Computed values

According to PBE+D3(BJ), a nanosheet of skippenite (Bi2Se2Te) (3 ML) has an electron affinity of 4.81 eV. According to DFT-PBE, the (110) surface of zinc-blende CdSe (F-43m) (10.9 Å film) has an electron affinity of 4.47 eV. Experiment gives CdSe (P63mc) an electron affinity of 4.95 eV (approximate value). At the DFT (LDA) level, m-hafnium oxide(010) (5.1 Å thick) shows an electron affinity of 2.15 eV. Experimentally, HfO2 (phase not stated) has an electron affinity of 2.7 eV. According to HSEsol, gallium arsenide(110) (16.1 Å thick) has an electron affinity of 3.87 eV. In the lab, the (110) surface of GaAs (F-43m) shows an electron affinity of 4.07 eV (single crystal, (110) face, photoelectric threshold minus gap). According to DFT-HSE06, a nanosheet of SnPb2Ge3Se6 (remark: doubtful) has an electron affinity of 3.57 eV. According to DFT-PBEsol, the (001) surface of α-cristobalite SiO2 (P41212) (5.3 Å film) has an electron affinity of 4.42 eV. When SiO2 (phase not stated) is measured, the electron affinity is 0.9 eV. At the DFT-PBE level, a nanosheet of BaSrBi4O8 (remark: doubtful) shows an electron affinity of 2.00 eV. According to DFT-PBEsol, the (110) surface of diamond cubic Si (Fd-3m) (11.6 Å film, hydrogen-capped) has an electron affinity of 3.78 eV. According to optB88-vdW, a nanosheet of rhombohedral germanium selenide (R3m, No. 160) (2 ML) (remark: doubtful) has an electron affinity of 4.53 eV. Measurements on GeSe (Pnma) find an electron affinity of 4.27 eV (ionisation energy less the band gap). At the HSE06@PBE level, the (100) surface of KAlF4 (I-4m2) (14.6 Å film) shows an electron affinity of 2.43 eV. At the PBE+D3(BJ) level, a nanosheet of silicon disulfide (P2_1/c, No. 14) (3 ML) shows an electron affinity of 3.35 eV. According to DFT-PBE, Li2TaNbO6(11-20) (R-3, No. 148) (7.8 Å thick) has an electron affinity of 4.20 eV. According to PBE+D3(BJ), a nanosheet of Sb2SSeTe (R3m, No. 160) (layer number N = 1) (remark: doubtful) has an electron affinity of 4.89 eV. At the PBE+rVV10L level, a nanosheet of WSeTe (R3m, No. 160) (layer number N = 1) (remark: doubtful) shows an electron affinity of 3.19 eV. According to DFT-HSE06, the (010) surface of MgMnS2 (Cm) (7.3 Å film) (remark: not the ground state) has an electron affinity of 3.69 eV. According to HSE06@PBE, sodium yttrium oxide(11-20) (R-3m, No. 166) (6.8 Å thick) has an electron affinity of 1.44 eV.